compound; symmetry; system; expt.; functional; remark; result
CClF3; Cmc21; at 4 GPa; -; DD-r²SCANH; -; calculated minimum direct band gap 11.80 eV
Sr2PdH4; I4/mmm; on the lattice of Ca2PdH4; -; HSE; -; calculated minimum direct band gap 1.917 eV
ordered Mg0.2Hg0.8Se; I-4; -; -; HISS+SOC; -; "calculated minimum direct band gap 0.801 eV; directionally averaged hole effective mass (harmonic mean) 0.160 m_0"
GaAlB2N4; R3m; -; -; GGA-PBEsol; -; calculated minimum direct band gap 3.482 eV
KNaAg2C4N4; P2/m; at 2 GPa; -; HSE; -; calculated minimum direct band gap 4.317 eV
KB2BiO6; R-3; on the lattice of KB2SbO6; -; DD-r²SCANH; -; calculated minimum direct band gap 5.509 eV
B2NP; P-4m2; -; -; GGA-PBEsol; -; calculated minimum direct band gap 0.294 eV
Pb2Sn2SeTe3; R3m; -1% biaxial strain in the (0001) plane; -; PBEsol0; -; "calculated minimum direct band gap 1.007 eV; strain energy per atom 1.505 meV per atom; mean in-plane stress σ∥ (positive = tensile) -0.747 GPa"
Ba2CN2I2; C2/m; -; -; HSE; -; calculated minimum direct band gap 4.909 eV
Be2SnGeP4; I-4; -; -; HSE; -; calculated minimum direct band gap 1.872 eV
CaAg2Se2; P-3m1; -; -; HSE12s; -; calculated minimum direct band gap 1.636 eV
CdHgZn3S5; Imm2; -; -; HSE; -; calculated minimum direct band gap 2.156 eV
K2NiF4-type Ca2SiO4; I4/mmm; -; -; HSE; -; calculated minimum direct band gap 6.970 eV
CuCd2AlS4; I-4; -; -; HSE; -; calculated minimum direct band gap 2.221 eV
Pb2Hg4Se3S3; P1; +2% biaxial strain in the (001) plane; -; DD-r²SCANH; -; calculated minimum direct band gap 2.230 eV
RbNaAu4P2; I-4; -; -; GW (G0W0 from r²SCAN); -; calculated minimum direct band gap 0.745 eV
LiCaScF6; P3; -; -; r²SCAN; -; calculated minimum direct band gap 7.194 eV
Pb3SnS4; P4/mmm; -; -; HISS; doubtful: differences from other cells or methods may come from unequal k-meshes, smearings or other settings; calculated minimum direct band gap 0.432 eV
ZrS2; P63mc; -; -; MS-B86bl; -; calculated minimum direct band gap 1.941 eV
ordered Mg0.5Zn0.5O; P-6m2; at 2 GPa; Mg0.5Zn0.5O (alloy, P63mc): band gap = 4.5 eV (film); HSE; -; calculated minimum direct band gap 3.705 eV
CuHg2AlS4; I-4; -; -; B1WC; -; calculated minimum direct band gap 1.242 eV
Ca2Al2O5; Ima2; -; -; MS-B86bl; -; calculated minimum direct band gap 3.955 eV
Sn2S3Te; P-3m1; +0.5% biaxial strain in the (0001) plane; -; DD-r²SCANH; -; calculated minimum direct band gap 1.421 eV
Rb2InLuS4; P2/m; -; -; HSE; -; calculated minimum direct band gap 2.565 eV
HfSe3; P21/m; -1.5% biaxial strain in the (001) plane; -; HSE06+D3(BJ); doubtful: the result may have an error that comes from the set-up or the analysis; "calculated minimum direct band gap 0.755 eV; mean in-plane stress σ∥ (positive = tensile) -2.180 GPa"
Si3Ge2Sn; I-4m2; +2.4% uniaxial strain along [001]; -; r²SCAN; -; calculated minimum direct band gap 0.485 eV
CsRb3Sr2Ca2As4; Fmm2; at 1.5 GPa; -; DFT-LDA; -; calculated minimum direct band gap 1.131 eV
Li2TeI6; R-3; -; -; RS-DDH; -; calculated minimum direct band gap 3.040 eV
CdSnTeO6; P312; on the lattice of CdGeTeO6; -; AM05; -; calculated minimum direct band gap 2.500 eV
KAuI2; C2/m; -; -; B1WC; -; calculated minimum direct band gap 4.100 eV
ordered Cd0.75Hg0.25Se; R3m; on the lattice of Cd3HgS4; -; DFT-LDA; doubtful: the gap is so narrow that the bands may be crossed or inverted; calculated minimum direct band gap 0.109 eV
ordered Ba0.5Ca0.5Te; R3m; on the lattice of BaSrTe2; -; HSE; -; calculated minimum direct band gap 2.830 eV